1. hexagonal VTi₇ in P6̄m2, +2% biaxial strain in (0001), no Poisson relaxation: PBEsol near-Fermi-level density of states (DOS, window half-width ≈ 0.2 eV) 1.396 states/eV per atom, mean in-plane stress (negative in compression) 5.027 GPa
2. tetragonal MnCaSi in P4/nmm, +1.5% [001] uniaxial strain: LDA near-Fermi-level density of states (DOS, window half-width ≈ 0.2 eV) 0.744 states/eV per atom, spin polarization around the Fermi energy -4.03 %, largest single-site spin moment (m_max) 1.891 μ_B; vs measured: unstrained MnCaSi (P4/nmm): ordered moment 3.27 μB (powder, for Mn, neutron diffraction)
3. tetragonal Ru₂LaKO₆ in P4/mmm: optB88-vdW near-Fermi-level density of states (DOS, window half-width ≈ 0.2 eV) 0.736 states/eV per atom, spin polarization around the Fermi energy 8.95 %, largest single-site spin moment (m_max) 0.233 μ_B
4. orthorhombic Cr₃B₄ in Immm, under biaxial strain of +4.5% in the (100) plane: MS2 near-Fermi-level density of states (DOS, window half-width ≈ 0.2 eV) 0.606 states/eV per atom, energy relative to the unstrained structure 66.69 meV per atom, mean in-plane stress (negative in compression) 28.50 GPa